PBE+U predicts that KMnGaF6 (potassium manganese gallium fluoride) [Imma, No. 74] has a mean atomic volume of 16.4 A^3/atom. Experimentally, CaZrO3 (Pnma) has a formation enthalpy of -1776 kJ/mol (powder, 298.15 K, hydrofluoric acid solution calorimetry). PW91 gives CaZrO3 [I4/mcm] (remark: doubtful: it includes the strain energy of another functional's geometry) a formation energy from the elements of -3.32 eV/atom. When Ni3Fe (Pm-3m) is measured, the ordered moment is 2.97 μB (for Fe, neutron diffraction). WC predicts that Ni3Fe [R-3m] has an average DOS within approximately ±0.2 eV of the Fermi level of 1.222 states/eV per atom, an average Fermi velocity of 2.696 10⁵ m/s, a spin polarisation near the Fermi level of -61.20 % and a highest spin magnetic moment among all atomic sites of 2.354 Bohr magnetons. PBEsol gives In2GaAl3P6 (indium gallium aluminum phosphide) [Cm, No. 8] (+1% axial strain in the [010] direction) an E(ε) − E(0) of 0.725 meV per atom and a uniaxial tensile stress (negative in compression) of 1.080 GPa. PBEsol predicts that KScTi2O6 [Pmm2] (at 5 GPa) has a largest K–ligand distance in the first coordination shell of 3.120 Å and a relative volume change of -4.136 %. Experimentally, Si (Fd-3m) has a Young's modulus of 169 GPa (single crystal, bulk crystal). Experimentally, Si (diamond, Fd-3m) has a shear modulus of 67 GPa (298 K, in the (111) plane). PET-MAD-S 1.6 (machine-learned potential) predicts that hexagonal diamond Si has an arithmetic mean of the Voigt and Reuss shear moduli of 55.51 GPa, a Hill Young's modulus EH of 137.4 GPa, a single-crystal elastic constant C11 of 166.6 GPa, a single-crystal elastic constant C12 of 53.78 GPa, a single-crystal elastic constant C13 of 36.82 GPa and a single-crystal elastic constant C33 of 197.4 GPa. MACE-MPA-0 (machine-learned potential) predicts that HfZr2SiO8 [Pmmm] has a formation energy from the elements of -3.19 eV/atom. PBE gives CaMgFeH6 (calcium magnesium iron hydride) [F-43m, No. 216] (remark: doubtful) a harmonic mean of the directional hole effective masses of 7.468 m₀.